According to GGA-PBEsol, ordered Sn0.2Si0.3Ge0.5 (space group I-4m2) (ε_biax = -1.2% in the (001) plane) has a perpendicular strain ε⊥ along the (001) normal of 0.967 %.
According to GGA-PBEsol, tin dioxide (space group P3_221) has a V/N of 16 A^3/atom. As measured, SnO2 (P42/mnm) has a volume of 11.92 Å³/atom (diffraction).